Calculated properties

CuGaI₄ (space group C2/m) was studied in PBE+D3(BJ), where its K0 equals 22 GPa.

Within r2SCAN, the point defect Hᵢ⁰ in ordered Ta₀.₅Nb₀.₅P (space group Cm) (36-atom supercell, referenced to the pure elements) is found to have a defect formation energy of -0.08 eV.

A neutral S vacancy (next to 5 Pb and 1 Sn) in SnPb3S4 (space group Cmmm) (32-atom cell, from the pure elements) was studied in PBEsol, where its defect formation energy equals 2.01 eV.

The (001) surface of wulfenite (PbMoO4) (space group I41/a) (12.0 Å film) was studied in PBEsol, where its IP equals 6.99 eV.

Within PBE, a neutral N vacancy (site 5 of 5) in HfZr6C2N5 (space group P1) (28-atom cell) is found to have an average outward breathing displacement of the defect's nearest neighbours of 0.065 angstrom and a largest displacement of a host atom of 0.078 angstrom.

Within PBEsol, the point defect V_O⁰ in Ba₂ZrSnO₆ (space group Fm-3m) (periodic cell with 40 atoms) is found to have a theoretical largest energy gap near the Fermi level of 2.300 eV and a theoretical gap between the highest occupied and lowest unoccupied levels of 2.300 eV. Measurements on undoped BaZr0.5Sn0.5O3 (alloy, Pm-3m) find a band gap of 4.2 eV (UV-vis diffuse reflectance at room temperature).

Ga3Al2P3As2 (space group Cm) was studied in r2SCAN, where its enthalpy of formation equals -0.57 eV atom⁻¹.

Within PBE, the (100) face of ordered RuGe₀.₅Si₀.₅ (space group P2₁) (film thickness 14.4 Å) is found to have an E_vac − EF of 4.56 eV.

Within AM05, Pd₃Cu (space group I4/mmm) (remark: doubtful) is found to have a density of states N(E) averaged over approximately EF ± 0.4 eV of 1.037 states/eV per atom.

The point defect Ta_W in WSnSe₄ (space group P-6m2) (substitution level 1/4) was studied in r2SCAN+rVV10, where its density of states N(E) averaged over approximately EF ± 0.4 eV equals 0.248 states/eV per atom.

Within PBE+D3(BJ), NbWMoS₆ (space group Cm) is found to have a V/N of 17.5 Å³ per atom.

The (010) face of GeSi₂N₄ (space group P2₁/m) (film thickness 4.4 Å) was studied in PBE (remark: doubtful: it includes the strain energy of another functional's geometry), where its γ_surf equals 2.47 J/m².

RuPd2NiSi8 (space group Cm) was studied in PBE, where its density of states N(E) averaged over approximately EF ± 0.4 eV equals 0.278 states/eV per atom.

A free-standing 2D crystal of rhombohedral tungsten(IV) sulfide (4 ML) was studied in PBE+D3(BJ), where its average distance from each atom to its closest neighbor equals 2.409 angstrom, its thickness excluding van der Waals radii equals 21.33 angstrom and its avg. interlayer spacing equals 6.058 angstrom.

The (100) surface of Cd2HgF6 (space group Immm) (3.8 Å film) was studied in PBEsol, where its IP equals 7.78 eV.

PtPd₂NiSi₃Ge (space group Pm) was studied in PBE (remark: doubtful: it includes the strain energy of another functional's geometry), where its enthalpy of formation equals -0.50 eV atom⁻¹.